Within r2SCAN+rVV10, a zirconium-on-platinum substitution (ZrPt) in rhombohedral PtTe (R-3m) (1-in-14 replacement) is found to have a substitution energy of -0.93 eV. tetragonal V2MgO4 (I41/amd) was studied in PBEsol+U, where its density of states within about 0.4 eV of the Fermi energy equals 0.409 states/eV per atom and its largest atomic spin magnetic moment equals 1.814 μ_B. As measured, V2MgO4 (I41/amd) has an ordered moment of 0.7 μB (for V, neutron diffraction). Within PBEsol+U, the (11-20) surface of SrMnF6 (R-3m) (7.1 Å film) is found to have an ionization potential (IP) of 8.99 eV. The (11-20) facet of rhombohedral Cu2AgSr (R3m) (film 4.3 angstroms in thickness) was studied in DFT-r2SCAN, where its surface energy γ equals 0.88 J/m². The (100) surface of YGa4 (Imma) (8.8 Å film) was studied in r2SCAN+SOC (remark: doubtful: it includes the strain energy of another functional's geometry), where its surface energy γ equals 0.88 J/m². monoclinic RuFe2CrNb2 (C2/m) was studied in DFT-PBEsol, where its theoretical VBM–CBM gap equals 0.00 eV. Within DFT-PBEsol, the (010) facet of monoclinic AuPd5 (C2/m) (film 8.3 angstroms in thickness) is found to have a work function φ of 4.85 eV. Within DFT-HSE06, LuOH (R-3m) is found to have a volume of 11.8 Å³/atom. Within DFT-PBEsol, a film with its surfaces parallel to the (100) planes of InPd2Ti2 (film thickness ~11 Å, plane indexed on the ordered lattice) (remark: doubtful: the cells may be in different spin or electronic states, so their differences needn't come from the stated change) is found to have a work function φ of 3.94 eV. The (100) facet of orthorhombic Ag5Pd (Cmmm) (film 8.1 angstroms in thickness) was studied in DFT-r2SCAN, where its mean NN distance equals 2.810 Å, its separation of the film's two opposite outermost atomic planes equals 6.138 Å and its shortest interatomic distance equals 2.772 Å. Within DFT-PBEsol, a film with its surfaces parallel to the (001) planes of BiZnTi (approximately 14 Å in thickness, {001}-oriented with respect to the parent tetragonal axes) is found to have a theoretical VBM–CBM gap of 0.00 eV. A neutral vanadium vacancy (Vac_V) (8-fold site) in hexagonal V5P3N (P63/mcm) (relative to the pure elements, supercell of 36 atoms) was studied in DFT-PBEsol, where its defect formation enthalpy ΔHf equals 0.75 eV. A film with its surfaces parallel to the (11-20) planes of Al4Ni2RhIr (~8 Å thick ({110} of the parent cubic lattice), outermost Al replaced by Ag) was studied in DFT-PBEsol, where its density of states within about 0.2 eV of the Fermi energy equals 0.654 states/eV per atom. Within DFT-r2SCAN, a sodium-on-calcium substitution (NaCa) in cubic InZnCaBa (F-43m) (1-in-8 replacement) (remark: doubtful) is found to have a density of states within about 0.4 eV of the Fermi energy of 0.715 states/eV per atom. A fluorine-on-sulfur substitution (FS) in monoclinic Pb3SSeTe (C2/m) (1-in-6 replacement) was studied in DFT-PBEsol, where its theoretical ε(lowest unoccupied) − ε(highest occupied) equals 0.000 eV. Within DFT-r2SCAN, trigonal RhIrSrO6 (P312) is found to have a net magnetic moment μ of 0.23 μB/atom.